Simulation summary

PBE gives rock salt yttrium antimonide a Poisson's ratio from the Hill-averaged bulk and shear moduli of 0.258, a longitudinal wave velocity of the polycrystalline aggregate of 4.277 km/s, a transverse elastic wave velocity in the polycrystal of 2.444 km/s and a Debye temperature from elastic constants of 261.0 K. In experiments on Si (Fd-3m), the Poisson's ratio is 0.22 (polycrystal, polysilicon), the Knoop hardness is 1150 kgf/mm² (diamond, 300 K), the longitudinal speed of sound is 9.05 km/s, the transverse speed of sound is 5.84 km/s (approximate) and the Debye temperature is 625 K (diamond type). PBEsol predicts that diamond cubic silicon has a Poisson's ratio from the Hill-averaged bulk and shear moduli of 0.231, a Vickers hardness (empirical model) of 9.304 GPa, a longitudinal wave velocity of the polycrystalline aggregate of 8.696 km/s, a transverse elastic wave velocity in the polycrystal of 5.145 km/s and a Debye temperature from elastic constants of 624.8 K. As measured, MgO (Fm-3m) has a Poisson's ratio of 0.175, a longitudinal speed of sound of 9.696 km/s (rock salt, 293 K, Hill average of single-crystal constants, resonance), a transverse speed of sound of 6.049 km/s (rock salt, 300 K, Hill average of single-crystal elastic constants, ultrasonic pulse) and a Debye temperature of 946 K (limit as T approaches 0 K). PBE predicts that cubic magnesium oxide (Fm-3m, No. 225) has a Poisson's ratio from the Hill-averaged bulk and shear moduli of 0.188, a longitudinal wave velocity of the polycrystalline aggregate of 9.454 km/s, a transverse elastic wave velocity in the polycrystal of 5.859 km/s and a Debye temperature from elastic constants of 905.7 K. PBEsol predicts that CaMgFeH6 (F-43m) has a Poisson's ratio from the Hill-averaged bulk and shear moduli of 0.212, a longitudinal wave velocity of the polycrystalline aggregate of 6.990 km/s, a transverse elastic wave velocity in the polycrystal of 4.227 km/s and a Debye temperature from elastic constants of 691.6 K. PBE predicts that cubic SnMg4SiO8 (F-43m, No. 216) has a Poisson's ratio from the Hill-averaged bulk and shear moduli of 0.278, a longitudinal wave velocity of the polycrystalline aggregate of 7.847 km/s, a transverse elastic wave velocity in the polycrystal of 4.350 km/s and a Debye temperature from elastic constants of 654.5 K. Experiment gives ZrC (Fm-3m) a Poisson's ratio of 0.2 and a longitudinal speed of sound of 8.24 km/s (298 K). Experiment gives ZrC (NaCl type, Fm-3m) a Debye temperature of 690 K (from elastic constants). PBE predicts that zinc-blende ZrC (F-43m) has a Poisson's ratio from the Hill-averaged bulk and shear moduli of 0.384, a longitudinal wave velocity of the polycrystalline aggregate of 6.123 km/s, a transverse elastic wave velocity in the polycrystal of 2.657 km/s and a Debye temperature from elastic constants of 351.7 K. r²SCAN gives cubic InScO3 (Pm-3m, No. 221) a Poisson's ratio from the Hill-averaged bulk and shear moduli of 0.356, a longitudinal wave velocity of the polycrystalline aggregate of 6.210 km/s, a transverse elastic wave velocity in the polycrystal of 2.938 km/s and a Debye temperature from elastic constants of 418.6 K. When NiO (Fm-3m) is measured, the Poisson's ratio is 0.28 (single crystal, 298 K), the longitudinal speed of sound is 6.58 km/s (298 K), the transverse speed of sound is 3.65 km/s (298 K) and the Debye temperature is 595 K (NaCl structure, calorimetric). PBE+U gives rock salt nickel(II) oxide (remark: not the ground state) a Poisson's ratio from the Hill-averaged bulk and shear moduli of 0.272, a longitudinal wave velocity of the polycrystalline aggregate of 6.950 km/s, a transverse elastic wave velocity in the polycrystal of 3.889 km/s and a Debye temperature from elastic constants of 606.6 K. PBEsol gives half-Heusler SnAuLu a Poisson's ratio from the Hill-averaged bulk and shear moduli of 0.290, a longitudinal wave velocity of the polycrystalline aggregate of 3.711 km/s, a transverse elastic wave velocity in the polycrystal of 2.018 km/s and a Debye temperature from elastic constants of 234.0 K. PBEsol gives rock-salt MgSe (Fm-3m) a Poisson's ratio from the Hill-averaged bulk and shear moduli of 0.223, a longitudinal wave velocity of the polycrystalline aggregate of 5.425 km/s, a transverse elastic wave velocity in the polycrystal of 3.240 km/s and a Debye temperature from elastic constants of 391.9 K. PBEsol gives cubic perovskite MgAgF3 (Pm-3m, No. 221) a Poisson's ratio from the Hill-averaged bulk and shear moduli of 0.306, a longitudinal wave velocity of the polycrystalline aggregate of 5.170 km/s, a transverse elastic wave velocity in the polycrystal of 2.731 km/s and a Debye temperature from elastic constants of 396.8 K. Experimentally, unstrained Al2Lu (MgCu2 type, Fd-3m) has a Debye temperature of 384 K (calorimetric, specific heat). r²SCAN gives C15 Al2Lu (constrained to the ScAl2 lattice) a Poisson's ratio from the Hill-averaged bulk and shear moduli of 0.204, a longitudinal wave velocity of the polycrystalline aggregate of 5.664 km/s, a transverse elastic wave velocity in the polycrystal of 3.453 km/s and a Debye temperature from elastic constants of 433.3 K. PBE predicts that rock salt scandium phosphide has a Poisson's ratio from the Hill-averaged bulk and shear moduli of 0.232, a longitudinal wave velocity of the polycrystalline aggregate of 7.376 km/s, a transverse elastic wave velocity in the polycrystal of 4.358 km/s and a Debye temperature from elastic constants of 540.9 K. PBE predicts that cubic hafnium oxysulfide (P213, No. 198) has a Poisson's ratio from the Hill-averaged bulk and shear moduli of 0.316, a longitudinal wave velocity of the polycrystalline aggregate of 5.161 km/s, a transverse elastic wave velocity in the polycrystal of 2.676 km/s and a Debye temperature from elastic constants of 357.3 K. Experiment gives unstrained TiAl3 (I4/mmm) a Poisson's ratio of 0.18. Experiment gives unstrained TiAl3 (I4/mmm) a Debye temperature of 681 K (single crystal, 295 K, from elastic constants, ultrasonic velocities). r²SCAN gives cubic titanium trialuminide (Pm-3m, No. 221) (constrained to the HfAl3 lattice) a Poisson's ratio from the Hill-averaged bulk and shear moduli of 0.211, a longitudinal wave velocity of the polycrystalline aggregate of 7.168 km/s, a transverse elastic wave velocity in the polycrystal of 4.339 km/s and a Debye temperature from elastic constants of 558.4 K. As measured, RbF (Fm-3m) has a Poisson's ratio of 0.303 (rock salt, single crystal, 300 K, Hill average from single-crystal constants, ultrasonic pulse), a longitudinal speed of sound of 3.416 km/s (rock salt, 295 K, Hill average of single-crystal constants, ultrasonic pulse), a transverse speed of sound of 1.82 km/s (rock salt, polycrystal) and a Debye temperature of 212 K (NaCl structure, 298 K, from elastic constants). SCAN gives RbF (Fm-3m) a Poisson's ratio from the Hill-averaged bulk and shear moduli of 0.302, a longitudinal wave velocity of the polycrystalline aggregate of 3.626 km/s, a transverse elastic wave velocity in the polycrystal of 1.932 km/s and a Debye temperature from elastic constants of 229.0 K.